Computed values

- CsSmCdSe3 (space group Cmcm): DFT-PBE ρ 5.18 g/cc, formation energy with respect to competing phases -12 meV atom⁻¹; vs experimental value: density = 5.529 g/cm³ (orthorhombic, 153 K, calculated from X-ray cell)
- LaCuOSe (space group P4/nmm): r2SCAN+rVV10 K_0 87 GPa
- HfZrBr₄ (space group Pm): r2SCAN+rVV10 ρ 6.67 g/cc, cohesion energy 4.52 eV per atom
- perovskite CrPuO₃: r2SCAN+U magnetization M 0.00 Bohr magnetons per atom
- K3Er2Sb3 (space group Cmcm): DFT-HSE06 (remark: 4f levels left out) computed E_g^dir 1.17 eV
- CoFeO₂(OH)₂ (space group P2₁/c): DFT-r2SCAN shear modulus 115 GPa, E-modulus 288 GPa
- NiCo₂O₄ (space group P2₁/m): r2SCAN+U magnetization M 0.00 Bohr magnetons per atom; vs experimental value: NiCo2O4 (spinel, Fd-3m): saturation moment per atom = 0.179 μB
- K₂Mg(CO₃)₂ (space group P6₃mc): r2SCAN+rVV10 ρ 2.76 g/cc, formation energy with respect to competing phases 25 meV atom⁻¹, cohesion energy 5.37 eV per atom; vs experimental value: K2Mg(CO3)2 (R-3m): density = 2.671 g/cm³ (single crystal)
- CoV₂O₄ (space group I4₁/amd): time-dependent LDA energy of the dominant peak in the electron energy-loss spectrum from time-dependent DFT 25.0 eV
- LiMn₄O₅ (space group C2/m): DFT-r2SCAN cell volume per atom 10.0 Å³/atom
- BaGdMoO₄ (space group Cmcm): DFT-r2SCAN largest atomic magnetic moment 6.82 μ_B, magnetic polarization J 0.00 T, energy by which FM order is favored over the best competing order -212 meV per magnetic atom
- Ca₂IrAu (space group P4/mmm): DFT-r2SCAN cell volume per atom 21.4 Å³/atom
- Ca₃In₂Te₄ (space group P3̄m1): DFT-r2SCAN high-frequency dielectric constant ε_∞ (r2SCAN) 9.32
- Rb₂Cu₄TeS₃ (space group P4/mmm): DFT-r2SCAN ρ 4.96 g/cc, formation energy with respect to competing phases 0 meV atom⁻¹, cohesion energy 3.47 eV per atom, density of states at the Fermi level 0.45 per eV per atom
- YScCuZn (space group P4/nmm): DFT-PBEsol ρ 5.73 g/cc, density of states at the Fermi level 0.90 per eV per atom
- GaPO₄ (space group I4̄): DFT-r2SCAN computed band gap 5.57 eV; vs experimental value: GaPO4 (P3121): band gap = 7.1 eV